| Formula | Symmetry | System | Method | Remark | Result | experimental value |
|---|---|---|---|---|---|---|
| CuTlGeS4 | I-4 | - | DFT (r2SCAN) | - | elastic constant C13 34.51 GPa; elastic constant C33 56.15 GPa; elastic constant C44 30.13 GPa; VRH Poisson's ratio 0.286; speed of sound (longitudinal, polycrystalline) 3.678 km/s; polycrystalline transverse sound velocity 2.012 km/s | - |
| intermetallic ZrNiCuZn | F-43m | - | r²SCAN-L | - | volume 14 Å³/atom | - |
| Sn5Ge2Pb3 | Imm2 | - | hybrid DFT (HSE06) | - | ΔHf 0.2 eV/atom | - |
| ordered MgSn0.5Ge0.5As2 | I-4 | - | DFT (LDA) | - | CBM effective mass 0.06 m_e | - |
| intermetallic Mg3Hf4Zr2 | P-1 | under an applied pressure of 4 GPa | DFT (r2SCAN) | - | unit-cell parameter a 5.472 Å; length of lattice vector b 5.473 Å; cell parameter along the c axis 7.784 Å; ρ 8.196 g cm⁻³; ⟨dNN⟩ 3.054 Å; minimum first-shell coordination distance d_min of Mg 3.148 Å | - |
| CaZn3Ge | I4mm | - | PET-OMat-S (machine-learned potential) | without LO-TO splitting | highest-frequency Γ mode without LO–TO splitting 219 cm⁻¹ | - |
| LaPdSi | P-6m2 | +1.2% uniaxial strain along [1-100] | vdW-DF-cx | doubtful: it relaxed to a cell whose proportions differ from the given one's by over 8% | calculated bandgap 0.0 eV | - |
| ordered Sn0.4Si0.6 | R3m | - | HISS | - | calculated smallest direct gap 0.579 eV | - |
| strontium molybdenum fluoride (SrMoF6) | R-3 | - | TASK | - | DOS near EF (about ±0.2 eV) 1.004 states/eV per atom; spin polarisation near the Fermi level 100 %; max. atomic spin moment ms 1.859 μ_B | - |
| intermetallic MgLaCuGa | F-43m | - | hybrid DFT (HSE06) | - | ΔHf -0.4 eV/atom | - |
| Pb3Cd2S5 | R-3m | - | PET-OMAD-S (machine-learned potential) | without LO-TO splitting | highest-frequency Γ mode without LO–TO splitting 252 cm⁻¹ | - |
| MgLu2SiO6 | R-3 | - | hybrid DFT (HSE06) | - | CBM effective mass 0.40 m_e | - |
| manganese arsenide (Mn2As) | P4/nmm | +1% [100] uniaxial strain | DFT (PBEsol) | - | calculated bandgap 0.0 eV | - |
| intermetallic BaCuSn3 | I4mm | - | PET-OMat-S (machine-learned potential) | - | elastic constant C44 20.73 GPa; VRH Poisson's ratio 0.342; speed of sound (longitudinal, polycrystalline) 3.204 km/s; polycrystalline transverse sound velocity 1.569 km/s; Debye temperature ΘD from the average sound velocity 173.7 K | - |
| Ga2Se2Te | I41md | -4.5% biaxial strain in the (110) plane | DFT (PBEsol) | - | volume 27 Å³/atom | unstrained Ga2Se2Te (I41md): volume 28.26 Å³/atom (diffraction) |
| magnesium iron fluoride (MgFeF6) | R-3 | under biaxial strain of +2.4% in the (0001) plane | PET-OMat-S (machine-learned potential) | without LO-TO splitting | highest-frequency Γ mode without LO–TO splitting 524 cm⁻¹ | - |